Calculated properties

formula; symmetry; measured; functional; result
cadmium chloride; R3̄m; band gap 6.4 eV (single crystal, near-normal-incidence reflectance); HSE06; computed smallest direct gap 5.068 eV
ordered In₀.₇₅Ga₀.₂₅N; P4̄m2; -; PET-OMAD-S (machine-learned potential); volume 14 Å³ per atom
dolomite CaMgC₂O₆; -; volume 10.69 Å³/atom (diffraction); PET-OMAD-S (machine-learned potential); volume 11 Å³ per atom
CaMg₂Bi₂; P3̄m1; -; HSE06@PBE; computed band gap 1.2 eV